Crystal & Symmetry & Case & Method & Remark & Result & observed \\
\hline
Ge2BiSbTe5 & Cm & +1.6% biaxial strain in the (001) plane & PET-MAD-S 1.6 (machine-learned potential) & - & volume 33.6 Å³ per atom & - \\
CsSrBr3 & Pnma & -1.5% strain applied along the [010] axis & PET-OMAD-S (machine-learned potential) & - & energy relative to the unstrained structure 0.655 meV atom⁻¹; uniaxial stress (tension positive) -0.349 GPa & - \\
ordered Sn0.1Si0.4Ge0.5 & I-4 & under uniaxial strain of +2% in the [100] direction, other dimensions fixed & HSE06@PBE & - & calculated band gap Eg 0.99 eV & - \\
W3Ni & Pm-3m & - & GGA-PBE & - & density of states N(E) averaged over approximately EF ± 0.2 eV 0.767 states/eV per atom; average Fermi velocity 5.425 10⁵ m/s & - \\
LaIn3 & Pm-3m & - & PBE+SOC & - & density of states N(E) averaged over approximately EF ± 0.2 eV 0.531 states/eV per atom & - \\
Na2LiS3 & Amm2 & - & SCAN & - & effective mass of electrons 0.36 m₀ & - \\
Cs2PdI6 & I4/mmm & - & GGA-PBE & - & calculated band gap Eg 0.59 eV & - \\
LuScTa2O8 & P2 & - & GGA-PBE & - & volume 12.3 Å³ per atom & - \\
Ga4Al2N5P & P3m1 & +2.4% (0001) biaxial strain, out-of-plane dimension fixed & GGA-PBE & - & mean distance to the closest neighbouring atom 1.995 Å; minimum first-shell coordination distance d_min of P 2.244 Å; maximum first-shell P–neighbour separation r_max 2.422 Å & - \\
B4N3P & P-6m2 & - & HSE06@PBE & - & calculated band gap Eg 0.37 eV & - \\
RhAl5 & R-3c & - & GGA-PBEsol & - & calculated band gap Eg 0.00 eV & - \\
CaMg2Sb2 & P-3m1 & -0.5% strain applied along the [11-20] axis & GGA-PBE & - & calculated minimum vertical band gap 1.414 eV & - \\
Ru2Co3Al5 & P-6m2 & - & SevenNet-0 (machine-learned potential) & - & volume 14.1 Å³ per atom & - \\
NaAgB2C2 & P-3m1 & - & vdW-DF-cx & doubtful: it includes the strain energy of another functional's geometry & formation enthalpy 0.16 eV atom⁻¹ & - \\
In2Ge2O5 & P-3m1 & - & rev-vdW-DF2 & - & theoretical density 6.152 g cm⁻³; mean distance to the closest neighbouring atom 2.252 Å; length of lattice vector a 3.359 Å; cell parameter along the c axis 12.56 Å; mean In-site bond distance (CN = 3) 2.091 Å & - \\
1T-TaS2 & - & -1% strain applied along the [1-100] axis & PBE+D3(BJ) & - & lowest zone-centre optic mode frequency (negative when imaginary) 228.8 1/cm & - \\
FeNiB2 & Amm2 & - & AM05 & - & density of states N(E) averaged over approximately EF ± 0.2 eV 0.488 states/eV per atom; average Fermi velocity 2.751 10⁵ m/s; electron spin polarization in an energy window around EF 1.84 %; largest on-site spin moment 0.830 μB & - \\
ZnGa6SiN8 & Pm & under 9 GPa pressure & PET-OMat-S (machine-learned potential) & - & volume 10.9 Å³ per atom & - \\
zinc-blende HgTe & - & - & LDA & - & isotropic shear modulus μ (Hill approximation) 14.80 GPa; polycrystalline Young's modulus (Hill) 40.13 GPa; single-crystal elastic constant C11 57.29 GPa; single-crystal elastic constant C12 40.82 GPa; single-crystal elastic constant C44 21.90 GPa; ν_VRH 0.356 & shear modulus = 14.7 GPa, Young's modulus = 39.4 GPa (290 K, Hill average from single-crystal stiffnesses), C11 = 53.86 GPa (single crystal, 290 K, ultrasonic), C12 = 36.6 GPa (zinc blende, 300 K), C44 = 20.4 GPa (single crystal, 290 K), Poisson's ratio = 0.344 (isotropic average of measured elastic constants) \\
ZnGeO2 & P4mm & at 1 GPa & LDA & - & calculated band gap Eg 1.43 eV & - \\
PbSn & R-3m & -3% (10-10) biaxial strain & LDA & - & density of states N(E) averaged over approximately EF ± 0.2 eV 0.487 states/eV per atom; average Fermi velocity 14.32 10⁵ m/s; average of the two in-plane principal stresses (tension taken as positive) -1.368 GPa & - \\
hcp Sc & P63/mmc & - & GGA-PBE & - & volume 24.6 Å³ per atom & volume = 24.97 Å³/atom (diffraction) \\
simple cubic Ge & Pm-3m & - & GFN1-xTB (tight binding) & - & compression modulus 97 GPa & Ge (Fd-3m): bulk modulus = 76.8 GPa \\
ordered W0.5Mo0.5Te2 & - & nanosheet & LDA & - & electron affinity 3.82 eV & - \\